| crystal | symmetry | case | functional | remark | result | experiment |
|---|---|---|---|---|---|---|
| YSb2O4Cl | P4/mmm | - | SevenNet-l3i5 (machine-learned potential) | without LO-TO splitting | highest optical phonon frequency at Γ 513 cm⁻¹ | - |
| IrRh2Fe3Pt2 | Fmmm | - | DFT-r2SCAN | doubtful: it includes the strain energy of another functional's geometry | ΔH_f -0.20 eV atom⁻¹ | - |
| Ta3Co7MoAl | P3m1 | - | EAM (force field) | - | volume 13.7 Å³/atom | - |
| CsVN2 | Fd-3m | - | DFT-HSE06 | - | volume 17.7 Å³/atom | - |
| Mn4Si7 | P-4c2 | -0.8% uniaxial strain parallel to [001] | DFT-r2SCAN | doubtful | average electron effective mass 1.66 m_e | - |
| V2IrNi2Si4 | P3m1 | +2% uniaxial strain parallel to [0001] | DFT (LDA) | - | density of states within about 0.2 eV of the Fermi energy 0.753 states/eV per atom; spin polarization around the Fermi energy 16.85 %; largest atomic spin magnetic moment 0.387 μ_B | - |
| MnAuCoGe | F-43m | using the MnRhCoGe cell parameters | DFT-r2SCAN | - | density of states within about 0.2 eV of the Fermi energy 0.606 states/eV per atom; average band velocity magnitude at E_F 3.663 10⁵ m/s; spin polarization around the Fermi energy -50.67 %; C11 146.0 GPa; C12 243.2 GPa; C44 86.03 GPa | - |
| Nb2MoIr | Fm-3m | - | DFT-HSE06 | - | incompressibility 264 GPa | - |
| HfFe4Zr | F-43m | +1% uniaxial strain parallel to [001] | DFT-PBEsol | - | volume 13.7 Å³/atom | - |
| Pd5Ni4 | Immm | - | MEAM (force field) | - | incompressibility 188 GPa | - |
| Re2Co3Zn | P-3m1 | - | DFT-r2SCAN | - | density of states within about 0.4 eV of the Fermi energy 0.595 states/eV per atom; spin polarization around the Fermi energy 28.55 %; largest atomic spin magnetic moment 1.735 μ_B | - |
| Ni2Cu2InSn | P-6m2 | - | SOGGA | - | volume 13.9 Å³/atom | - |
| Mg2CdZn2Se5 | I-4m2 | - | DFT-PBEsol | - | incompressibility 55 GPa | - |
| InGa5P2Sb4 | P3m1 | biaxially strained by +1.5% in the (0001) plane | SOGGA | - | volume 26.8 Å³/atom | - |
| Lu2NbVO8 | C2 | at 4.5 GPa | DFT-HSE06 | - | calculated VBM–CBM gap 4.13 eV | - |
| Li2SiTeO6 | R3 | - | PET-OMat-S (machine-learned potential) | - | volume 10.2 Å³/atom | - |
| FeRhNi4 | Amm2 | - | PET-OMat-S (machine-learned potential) | - | incompressibility 171 GPa | - |
| Ca2BiI | R-3m | using the Sr2BiI cell parameters | DFT-r2SCAN | - | orientationally averaged effective hole mass (harmonic average) 0.465 m_e; Hill-averaged shear modulus G_H 5.79 GPa; E_Hill 15.24 GPa; C11 34.67 GPa; C12 8.46 GPa | - |
| Co | Fm-3m | - | DFT-PBEsol | - | C12 198.6 GPa; C44 165.2 GPa; largest atomic spin magnetic moment 1.618 μ_B; Poisson's ratio (Hill) 0.296; longitudinal sound speed in the polycrystalline material 6.492 km s⁻¹; shear sound speed (polycrystalline) 3.497 km s⁻¹ | C12 = 160 GPa (298 K), C44 = 92 GPa (298 K), Poisson's ratio = 0.337 (β (fcc), 298 K); Co (P63/mmc): longitudinal speed of sound = 5.73 km/s (polycrystal), transverse speed of sound = 3000 m/s; Co (cubic close-packed (fcc), nanocrystalline, Fm-3m): ordered moment = 1.8 μB (film, 21.6 nm, for Co, 300 K, SQUID magnetometry) |
| Ni9AuSi2 | P4/mmm | - | DFT-PBEsol | - | density of states within about 0.4 eV of the Fermi energy 1.138 states/eV per atom; spin polarization around the Fermi energy -12.21 %; largest atomic spin magnetic moment 0.163 μ_B | - |
| FeB | Cmcm | spins parallel | PBEsol+SOC | - | calculated VBM–CBM gap 0.00 eV | FeB (Pnma): band gap = 0 eV (a metal, no gap) |
| AuPO2 | Pm | - | r²SCAN+D3(BJ) | doubtful: the gap is so narrow that the bands may be inverted | orientationally averaged effective hole mass (harmonic average) 0.225 m_e | - |
| Cs2BaF4 | I4/mmm | - | vdW-DF | - | average electron effective mass 0.50 m_e | - |
| Ti3PtS8 | R-3m | at 1.5 GPa | r²SCAN+D3(BJ) | - | dilatation ΔV/V -3.519 % | - |
| Fe3Ge2 | R-3m | up-up-down spin configuration | PBEsol+SOC | doubtful | density of states within about 0.2 eV of the Fermi energy 1.472 states/eV per atom; largest atomic spin magnetic moment 1.343 μ_B; maximum absolute local orbital moment 0.074 μ_B; total energy with respect to the ferromagnetically initialised state 188.5 meV per Fe atom | - |
| In7As3Sb4 | R3 | - | SOGGA11 | doubtful: it includes the strain energy of another functional's geometry | ΔH_f -0.04 eV atom⁻¹ | - |
| Sn2Ge5Te7 | R-3m | -2% uniaxial strain parallel to [0001] | DFT-r2SCAN | - | volume 27.9 Å³/atom | - |
| Pb2I3Br | P-3m1 | - | optB88-vdW | - | volume 36.6 Å³/atom | - |
| Cu4Hg2SiGeS4Se4 | P1 | -2.4% biaxial strain in the (010) plane | r²SCAN-L | - | calculated VBM–CBM gap 0.23 eV | - |
| CrNi5 | Cmmm | - | DFT-PBEsol | - | ΔH_f -0.01 eV atom⁻¹ | - |
| NaCu2VS4 | P-42m | using the NaCu2VSe4 cell parameters | vdW-DF3-opt1 | - | average electron effective mass 2.73 m_e | - |
| pyrochlore lanthanum zirconium oxide | - | biaxially strained by +1% in the (001) plane | HISS | - | calculated VBM–CBM gap 6.41 eV | - |